Simulation summary

compound  space group  system  theory  result  observed
LiSeAsS  Cm  (100) in-plane biaxial strain of +1%  GAM  onset of the high-absorption region (α ≥ 10/μm) 0.938 eV; power reflection coefficient at 589 nm 25.83 %; real refractive index (589 nm) 2.723; Im(ñ) at 589 nm 0.908; real refractive index (193 nm) 2.317; Im(ñ) at 193 nm 1.405  -
CH8N4O4S  P-1  at a pressure of 1.5 GPa  r²SCAN+rVV10  calculated direct gap E_g,dir 5.889 eV  -
CoPt2Ni8  C2/m  (010) in-plane biaxial strain of +0.5%  HSE06  density of states N(E) averaged over approximately E_F ± 0.4 eV 0.346 states/eV per atom; spin polarization P close to the Fermi level -35.95 %; highest spin moment of any atom 2.181 μB  -
wurtzite cadmium selenide  -  +1.2% strain applied along the [1-100] axis  PBEsol  calculated bandgap energy 0.51 eV  unstrained CdSe (α, P63mc): band gap = 1.74 eV (298 K)
W5TaNi2  P-4m2  -  OFR2  density of states N(E) averaged over approximately E_F ± 0.2 eV 1.177 states/eV per atom  -
bcc aluminum  -  at a pressure of 10 GPa  r2SCAN  unit-cell parameter a 3.082 angstrom; theoretical density 3.061 g/cm3; mean NN distance 2.669 angstrom; minimum distance from Al to its nearest neighbors 2.669 angstrom; d_max from Al to its first coordination shell 2.669 angstrom; volume change -9.328 %  Al (Fm-3m) at ambient pressure: density = 2.7 g/cm³ (cast)
Y5OSe4  I4/m  -  PBEsol  heat of formation -1.96 eV/atom  -
Ta2Cr  I4/mmm  -0.5% uniaxial strain along [110]  MACE-MPA-0 (machine-learned potential)  volume per atom 16.0 Å^3/atom  -
RbAgHgTe2  I-4m2  -  mBEEF  volume per atom 33.2 Å^3/atom  -
copper aluminum diselenide  Pmn21  -  PBEsol  volume per atom 21.5 Å^3/atom  CuAlSe2 (I-42d): volume = 21.54 Å³/atom (diffraction)
Cu4AlInS6  Cm  -  rev-vdW-DF2  density of states N(E) averaged over approximately E_F ± 0.4 eV 0.522 states/eV per atom  -
tantalum(V) nitride  Cmcm  +3% strain applied along the [001] axis  r2SCAN  electron effective mass m* 0.43 m0  -
Zn2Pd6B  Fm-3m  -  PBEsol  volume per atom 13.8 Å^3/atom  -
aluminum monoselenide  P63mc  -  optB86b-vdW  calculated direct gap E_g,dir 2.071 eV  -
RhAgP2O8  C2/m  -  HSE06  net magnetization 0.00 μ_B/atom  -
MnPtAg2  P4/mmm  at a pressure of 2.5 GPa  r2SCAN  volume per atom 15.9 Å^3/atom  -